Computed values

Formula  Space group  Case  Method  Remark  Result  experiment
Li3MnN2  Pn-3m  -  r2SCAN meta-GGA  -  total magnetic moment per atom 0.00 μB/atom  -
Tl2SiS3  P-1, no. 2  -  rev-vdW-DF2  -  cell volume per atom 26.4 Å³/atom  -
IrTeI  P3m1, no. 156  -  r²SCAN+D4  -  cell volume per atom 28.2 Å³/atom  -
TmMg5Tl3  Amm2, no. 38  -  r2SCAN meta-GGA  -  formation energy per atom -0.15 eV per atom  -
ramsdellite-type titanium(IV) oxide  -  -  HSE06 hybrid DFT  -  cell volume per atom 11.4 Å³/atom  volume 11.43 Å³/atom (diffraction)
boron fluoride oxide  Pmn21, no. 31  orbitals: B F O  r²SCAN+D4  -  exfoliation energy per unit area 12.8 meV Å⁻²; B s contribution to the monolayer valence band maximum 0.0 %; relative B-p weight at the valence band edge of the isolated layer 0.0 %; F s contribution to the monolayer valence band maximum 0.0 %; relative F-p weight at the valence band edge of the isolated layer 92 %; O s contribution to the monolayer valence band maximum 0.0 %  -
barium metaborate  P212121, no. 19  start: r²SCAN  G₀W₀@r²SCAN  -  lowest direct Eg^QP (G0W0 from r2SCAN) 7.88 eV; offset of the smallest direct gap above the band gap in G0W0 starting from r2SCAN 0.02 eV  -
Sc2MgGe2  P4/mbm  -  DFT (PBEsol)  -  calculated density 4.57 g cm⁻³; D(EF) 0.34 per eV per atom  -
CuFe2VS4  Fmm2, no. 42  -  r²SCAN+rVV10  -  calculated density 3.93 g cm⁻³; cohesion energy 4.57 eV per atom  -
potassium hexahydridoplatinate(IV)  Fm-3m, no. 225  -  HSE06 hybrid DFT  -  calculated minimum direct band gap 5.17 eV  -
CaTiN2  P4/nmm, no. 129  -  HSE06 hybrid DFT  -  calculated minimum direct band gap 1.98 eV; calculated density 3.60 g cm⁻³  -
KCrVF6  Cmc21, no. 36  -  r²SCAN+U  -  maximum magnetic moment on an individual atom 2.35 μ_B; magnetisation μ0M 0.00 T; E(lowest non-FM order) − E(FM) -71 meV per magnetic atom  -
SbAsF8  P21/m, no. 11  -  r²SCAN+D4  -  calculated E_gap 5.25 eV  -
Ac2SeF4  R-3m  -  r²SCANh  -  calculated E_gap 4.87 eV  -
OsAsTe  P21, no. 4  -  r2SCAN meta-GGA  -  formation energy per atom -0.19 eV per atom  -
Tl7V2O10  P3, no. 143  -  r2SCAN meta-GGA  -  formation energy per atom -1.39 eV per atom  -
CeSmAl2O6  Pmc21  -  DFT (PBE)  4f moments left out  maximum magnetic moment on an individual atom 0.93 μ_B; magnetisation μ0M 0.11 T; E(lowest non-FM order) − E(FM) 0.0 meV per magnetic atom  -
MgCdP8  P-1  -  HSE06 hybrid DFT  -  calculated minimum direct band gap 1.21 eV  -
UZr4N5  I4/m, no. 87  -  DFT (PBE)  -  calculated density 8.89 g cm⁻³; energy relative to competing phases -20 meV/atom; cohesion energy 7.42 eV per atom; D(EF) 0.48 per eV per atom  -
Ba2MnTcO6  R-3m, no. 166  -  r²SCAN+U  -  cell volume per atom 13.3 Å³/atom  -
CsRbCu2O2  Immm, no. 71  -  r2SCAN meta-GGA  -  cell volume per atom 23.2 Å³/atom  -
Sm4N2S3  C2/m, no. 12  -  r2SCAN meta-GGA  4f moments left out  total magnetic moment per atom 0.00 μB/atom  -
LiHoO2  P21/c, no. 14  -  HSE06 hybrid DFT  -  calculated density 6.66 g cm⁻³; energy relative to competing phases 9 meV/atom  -
CaCu2MgN2  P-4m2, no. 115  -  r2SCAN meta-GGA  -  calculated E_gap 0.89 eV  -
CuZn4As3  Cm, no. 8  -  r²SCAN+rVV10  -  calculated density 6.18 g cm⁻³; energy relative to competing phases 67 meV/atom; cohesion energy 2.62 eV per atom  -
BiMnVO5  P-1  -  r²SCAN+U  -  calculated minimum direct band gap 2.08 eV  band gap 1.8 eV (powder, diffuse reflectance)
LaIr2PtIn4  P4/mmm, no. 123  -  r2SCAN meta-GGA  -  calculated density 11.07 g cm⁻³; cohesion energy 4.75 eV per atom; D(EF) 0.53 per eV per atom  -
Li5Hg2As3Se12  I-4, no. 82  -  r2SCAN meta-GGA  -  calculated minimum direct band gap 1.60 eV  -
NaAgHgCl5  Cc, no. 9  -  r²SCAN+rVV10  -  cell volume per atom 25.2 Å³/atom  -
CsAu3Te2  P63/mmc  -  HSE06 hybrid DFT  -  calculated E_gap 1.80 eV  -
Zr3N3IF3  P-1  -  r²SCAN+rVV10  -  calculated density 4.67 g cm⁻³; energy relative to competing phases 168 meV/atom; cohesion energy 6.10 eV per atom  -
NbV2O6  Pmn21, no. 31  -  PBE+U  -  calculated E_gap 0.00 eV  -